Simulation summary

SnSi$_{2}$O$_{6}$ (C2)
functional: PBE+D3(BJ)
calculated band gap: 3.27 eV

Bi$_{2}$Fe$_{2}$Rb (I4/mmm), (101) surface, slab thickness = 3.5 Å
functional: GGA-PBEsol
calculated band gap: 0.00 eV

BiSbTe$_{3}$ (R3m), two-dimensional structure, number of layers: 3
functional: PBE0@PBE
calculated band gap: 0.96 eV

GaIn$_{2}$B$_{3}$N$_{6}$ (P$\bar{6}$)
functional: HSE06@PBE
calculated band gap: 2.90 eV

Ag2BrI (R3m), (11-20) surface, 8.9 Å film
functional: RPBE+D3
calculated band gap: 1.87 eV

ferroelectric orthorhombic ZrO$_{2}$, (100) surface, slab thickness = 10.6 Å
functional: HSE06@PBE
calculated band gap: 5.63 eV
experimental value: ZrO2 (phase not stated): band gap = 5.8 eV (gate oxide)

LiBeBO3 (P-1), (010) surface, 7.9 Å film
functional: HSE06@PBE
calculated band gap: 6.24 eV

IrBr$_{3}$ (C2/m), two-dimensional structure, 1 ML
functional: HSE06@PBE
calculated band gap: 3.11 eV

Bi$_{3}$SbSeTe$_{5}$ (Cm)
functional: HSE
calculated band gap: 0.49 eV

AgHF$_{2}$ (R$\bar{3}$m), (11$\bar{2}$0) surface, slab thickness = 7.4 Å
functional: HSE06@PBE
calculated band gap: 3.92 eV

B1 LiCl, (110) surface, slab thickness = 3.6 Å
functional: HSE06@PBE
calculated band gap: 6.52 eV
experimental value: bulk LiCl (rock salt, Fm-3m): band gap = 9.4 eV (mostly low-temperature values)

face-centered cubic Ru, (111) surface, slab thickness = 10.9 Å
functional: r²SCAN
calculated band gap: 0.00 eV
experimental value: bulk Ru (P63/mmc): band gap = 0 eV (a metal, no gap)

Cd$_{2}$Pb$_{3}$S$_{3}$Te$_{2}$ (R3m)
functional: GGA-PBEsol
calculated band gap: 0.47 eV

Al3Sb2As (P3m1)
functional: HSE06@PBE
calculated band gap: 0.94 eV

K2NaAlF6 (Fm-3m)
functional: r²SCAN
calculated band gap: 8.19 eV

ordered CdS$_{0.5}$Se$_{0.5}$ (P3m1), (11$\bar{2}$0) surface, slab thickness = 6.4 Å
functional: GGA-PBE
calculated band gap: 1.81 eV

diamond cubic Si
functional: HSE
calculated band gap: 1.16 eV
experimental value: band gap = 1.17 eV (indirect)

brizziite (NaSbO$_{3}$), (11$\bar{2}$0) surface, slab thickness = 10.7 Å
functional: r²SCAN
calculated band gap: 2.70 eV
experimental value: bulk NaSbO3 (ilmenite, R-3): band gap = 3.6 eV

AlGa$_{2}$PAs$_{2}$ (Cm), (010) surface, slab thickness = 5.9 Å
functional: HSE06@PBE
calculated band gap: 1.02 eV

CoIrGeSi, film, in (100) orientation,, ca. 14 Å thick, in the ordered crystal's own setting, outermost Ge sites occupied by Ta
functional: r²SCAN
calculated band gap: 0.00 eV

Bi$_{3}$SbTe$_{6}$ (Cm), two-dimensional structure, number of layers: 2
functional: HSE03
calculated band gap: 0.70 eV

Rb$_{2}$O (R$\bar{3}$m), (10$\bar{1}$1) surface, slab thickness = 18.2 Å
functional: HSE06@PBE
calculated band gap: 1.55 eV

Li3LaCSe (P3m1), (11-20) surface, 8.1 Å film
functional: HSE06@PBE
calculated band gap: 1.76 eV

LaCuOSe (P4/nmm), (100) surface, 4.0 Å film
functional: HSE
calculated band gap: 2.08 eV
experimental value: bulk LaCuOSe (P4/nmm): band gap = 2.82 eV